Simulation summary

PBE0 gives Li<sub>2</sub>WO<sub>3</sub>(TeO<sub>3</sub>) (P2<sub>1</sub>/c, No. 14) a lattice constant a of 5.382 Å, a lattice constant b of 13.076 Å, a lattice constant c of 8.510 Å and a cell angle β of 124.87 degrees. LAK gives orthorhombic ZnSb a lattice constant a of 6.394 Å, a lattice constant b of 7.909 Å and a lattice constant c of 8.379 Å. As measured, ZnSb (Pbca) has a = 6.205, b = 7.746, c = 8.103 Å (orthorhombic ZnSb, 300 K, powder XRD, on the paper's own axes).